HSE03 run on SSeSn in #156, sheet, 2L finished: calculated band gap = 1.33 eV; vs measured: SSeSn (alloy, P-3m1): band gap 1.59 eV (nanostructure, diffuse reflectance)
DFT-PBEsol run on SrCu2O3 (strontium copper oxide) in #65, N-for-O substitution (3-fold site), x_N = 16.7% (remark: doubtful) finished: density of states within about 0.4 eV of the Fermi level = 0.364 states/eV per atom
DFT (LDA) run on intermetallic AuSn4 in #68 finished: formation energy = -0.12 eV per atom; vs measured: AuSn4 (η, Aea2): formation enthalpy -38.7 kJ/mol (273 K)
DFT-PBE run on InGa4Al2Sb7 (indium gallium aluminum antimonide) in #1, neutral Ga monovacancy (site 4 of 4), supercell size: 28 atoms, reference: pure elements finished: formation energy = 2.17 eV